Calculated properties

SCAN predicts that the (11-20) surface of AgCuAl3 [P3m1] (8.4 Å film) (remark: doubtful: it includes the strain energy of another functional's geometry) has a surface energy γ of 1.02 J m⁻². rSCAN gives PbSi3C3Sn [Pm] a DOS near EF (about ±0.4 eV) of 0.223 states/eV per atom. revPBE+D3(BJ) gives the (110) surface of β-brass (CuZn) (thickness t = 6.3 Å) an electron work function of 4.50 eV. MACE-MPA-0+D3(BJ) (machine-learned potential) gives HfSnO4 [I41/amd] an atomic volume of 13.2 Å³/atom. In experiments on CsPbF3 (Pm-3m), the volume is 21.77 Å³/atom (diffraction). SevenNet-0 (machine-learned potential) predicts that cubic CsPbF3 [Pm-3m] has an atomic volume of 23.5 Å³/atom. GGA-PBEsol predicts that ordered ScAl0.5Ga0.5O3 [R3] has an incompressibility of 189 GPa. r²SCAN+D3(BJ)-ATM predicts that the neutral N_{i} defect in bcc Mo (32-atom cell, μi = μi(pure element)) (remark: doubtful) has a formation energy of 0.51 eV. r2SCAN meta-GGA predicts that chalcopyrite MgSiAs2 (110) [I-42d] (thickness t = 6.3 Å) has a CBM depth below vacuum of 4.73 eV. GGA-PBE gives Ti [Cmmm] (under +3% of biaxial strain in the (10-10) plane) a unit cell dimension a of 4.717 angstrom, a lattice parameter b of 7.778 angstrom and a c-axis lattice parameter of 2.916 angstrom. GGA-PBEsol predicts that ordered InP0.75Sb0.25 [I-42m] has an atomic volume of 27.5 Å³/atom. GGA-PBEsol gives Al substituting for Si (next to 2 Ge, 2 Ir and 4 Pt) in IrPtGeSi [Pm] (12.5% Al) a DOS near EF (about ±0.4 eV) of 0.212 states/eV per atom. GGA-PBE predicts that wurtzite HgS (11-20) [P63mc] (thickness t = 6.2 Å) (remark: doubtful: the cells may differ in a second way, such as a distortion that only some of them made, so their differences needn't come from the stated change) has a CBM depth below vacuum of 3.50 eV. GGA-PBEsol predicts that a (001)-cut slab of Na3PS4 (thickness: approx. 14 Å, indexing: ordered cell, substitution: Te for outermost S) has a valence band maximum below the vacuum level of 5.63 eV. PBE0@PBE predicts that K4PtGeF12 [P-3m1] has a computed largest eigenvalue gap in the neighborhood of the Fermi level of 5.673 eV and a computed energy separation between the highest filled and lowest empty states of 5.673 eV. GGA-PBEsol gives Mo substituting for Hf in HfTi2N3 [I4/mmm] (1 in 5) a DOS near EF (about ±0.4 eV) of 0.391 states/eV per atom. MACE-MPA-0+D3(BJ) (machine-learned potential) predicts that a 2D slab of ordered AlSe0.5S0.5 [P63mc] (layer count 3) has a cleaving energy of 0.18 J m⁻². optB88-vdW predicts that Ta3Nb4W [Pmmm] has a DOS near EF (about ±0.4 eV) of 1.276 states/eV per atom and a mixing enthalpy with respect to Pmmm Ta3W5 and Pmmm Ta3Nb5 of 10.85 meV per atom. SCAN gives the As_{S} defect (next to 3 Nb) in ordered Ta0.5Nb0.5SSe [P3m1] (x_As = 25%) a DOS near EF (about ±0.4 eV) of 0.715 states/eV per atom. DFT-LDA gives Ti4CN (100) [C2/m] (thickness t = 13.4 Å) (remark: doubtful: it includes the strain energy of another functional's geometry) a surface energy γ of 2.41 J m⁻². r²SCAN+rVV10 gives V2CO2 [I-4m2] a computed Eg of 0.00 eV. GGA-PBE predicts that the Co_{Ru} defect in LaRu2Al2B [P4/mmm] (1 out of 8) has a DOS near EF (about ±0.4 eV) of 0.432 states/eV per atom. PET-OMat-S (machine-learned potential) predicts that FeNi2O4 [Fd-3m] has an atomic volume of 10.5 Å³/atom. DFT-LDA gives the As_{Se} defect (next to 3 Nb) in NbWSe2Te2 [P3m1] (x_As = 25%) (remark: doubtful: the average over energy may be far from the value at the Fermi level itself, and can even change the other way) a DOS near EF (about ±0.4 eV) of 0.479 states/eV per atom. GGA-PBEsol predicts that InGaZnO4 [R3m] has a heat of formation of -1.73 eV/atom. r2SCAN meta-GGA predicts that FeB-type TiSi [Pnma] has a DOS near EF (about ±0.2 eV) of 0.265 states/eV per atom. GGA-PBE gives InVC2 [P3m1] a heat of formation of 0.64 eV/atom. Measurements on TiC (Fm-3m) find a mean surface energy of 1.19 J/m² (polycrystal). GGA-PBEsol predicts that rock-salt TiC (001) [Fm-3m] (thickness t = 12.9 Å) has a surface energy γ of 1.86 J m⁻². PET-MAD-S 1.6 (machine-learned potential) predicts that the Si_{P} defect in In3Ga3P2As4 [P2] (1 out of 4) has a ΔE_sub of 1.42 eV. PET-MAD-S 1.6 (machine-learned potential) predicts that ZrTa2C3 (10-10) [P-3m1] (thickness t = 5.6 Å) has a surface energy γ of 3.84 J m⁻². GGA-PBE predicts that the (0001) surface of CO2 [P3221] (7.7 Å film) has a valence band maximum below the vacuum level of 9.21 eV. GGA-PBE gives KInTe2 [I4/mcm] a heat of formation of -0.73 eV/atom. GGA-PBEsol predicts that ordered MgSi0.5Ge0.5O3 [Cm] has a heat of formation of -2.55 eV/atom.